{"compound": "BaSiF6", "space_group": "R-3m", "observed": "volume 13.08 Å³/atom (diffraction)", "method": "r2SCAN, at 300 K with vibrations", "volume at 300 K with vibrations by r2SCAN [Å³ per atom]": 13.33}